How well do first-principles methods describe TlF-I (P4/nmm)?

Lattice constant c. Calculations give 6.124 Å with rev-vdW-DF2. Experiment gives 6.123 Å (diffraction).

Lattice constant a. Calculations give 3.748 Å with rev-vdW-DF2. Experiment gives 3.783 Å (diffraction).

Volume. Calculations give 21.37 Å³/atom with the RPA on the volume (on r²SCAN's orbitals), 21.4 Å³/atom with optB86b-vdW, 21.42 Å³/atom with r²SCAN+rVV10, 21.86 Å³/atom with rev-vdW-DF2 and 21.57 Å³/atom with r2SCAN. In the lab it is 21.91 Å³/atom (diffraction).